| Compound | Symmetry | Case | observed | Method | Remark | Computed smallest direct gap [eV] |
|---|---|---|---|---|---|---|
| GeSb2SeTe3 | - | sheet | - | HSE06 | - | 0.685 |
| Sr₂ZrTiO₆ | Fm3̄m, cubic | (111)-plane biaxial strain: -2% | - | PBE | - | 2.417 |
| cubic BaTiO₃ | Pm3̄m, cubic | (110) in-plane biaxial strain of +3%, no out-of-plane cell relaxation | unstrained BaTiO3 (Pm-3m): band gap = 3.41 eV (thermal gap from high-temperature equilibrium conductivity (above 600 C), conductivity minimum vs PO2) | HSE06 | - | 2.861 |
| NaSrHfBiO₆ | F4̄3m, cubic | - | - | PBE0 | - | 4.005 |
| AlB₂N₂P | Cm, monoclinic | uniaxially strained by -1.5% along [001] | - | HSE06@PBE | - | 2.810 |
| Ga₂TeSe | R3m, rhombohedral | uniaxially strained by +0.75% along [11̄00] | GaTe0.5Se0.5 (alloy, monoclinic, C2/m): band gap = 1.8 eV (nanostructure, photoluminescence) | SCAN | - | 0.520 |
| MgZnO2 | P3m1 | - | MgZnO2 (alloy, P63mc): band gap = 4.5 eV (film) | GW (G₀W₀@PBE) | - | 3.565 |
| lithium niobite (LiNbO₂) | - | (0001)-plane biaxial strain: +0.5% | - | RPBE | - | 1.624 |
| YSc2In3N6 | C2/m | +1.5% biaxial strain in the (010) plane, other dimensions held | - | revTPSS | - | 1.897 |
| SrMgS₂ | R3̄m, rhombohedral | uniaxially strained by -1% along [112̄0] | - | HSE06@PBE | - | 4.111 |
| NaBaBi | P-62m | +1.5% biaxial strain in the (0001) plane | - | HSE06@PBE | - | 0.816 |
| Li2PtP2O7 | Imma | - | - | HSE06@PBE | - | 2.582 |
| HfSSe | P3m1, trigonal | - | - | PBE0 | - | 3.139 |
| YGa₂AlN₄ | Pm, monoclinic | - | - | revTPSS | - | 1.786 |
| Sc₂NAs | P3m1, trigonal | - | - | r2SCAN | - | 1.340 |
| Mo₂SeTe₃ | P3m1, trigonal | uniaxially strained by +1.5% along [112̄0] | - | GW (G₀W₀@LDA) | doubtful | 1.098 |
| TeI₂ | P4₂/mnm, tetragonal | under 0.5 GPa pressure | - | HSE06@PBE | - | 1.307 |
| Li₂O | Fm3̄m, cubic | (110)-plane biaxial strain: +3.6% | - | HSE06+D3(BJ) | - | 6.554 |
| SnGeBi₄Te₈ | - | 2D form, uniaxially strained in-plane by +1%, normal to a shortest lattice vector | - | HSEsol | - | 0.682 |
| YAlO3 | I4/mcm | at 2 GPa | - | HSE06@PBE | - | 5.568 |
| rock-salt AgCl | Fm3̄m, cubic | (001)-plane biaxial strain: -0.5% | unstrained AgCl (Fm-3m): smallest direct gap = 5.1 eV (roughly, at an unstated temperature, from the absorption edge) | LDA | - | 3.163 |
| GeS | - | sheet | - | HSE06@PBE | - | 2.604 |
| InPO₄ | P3₁21, trigonal | keeping the InAsO₄ lattice | - | HSE06@PBE | - | 5.127 |
| HfZrO₄ | Pmmn, orthorhombic | (001)-plane biaxial strain: -2% | - | PBEsol | - | 4.323 |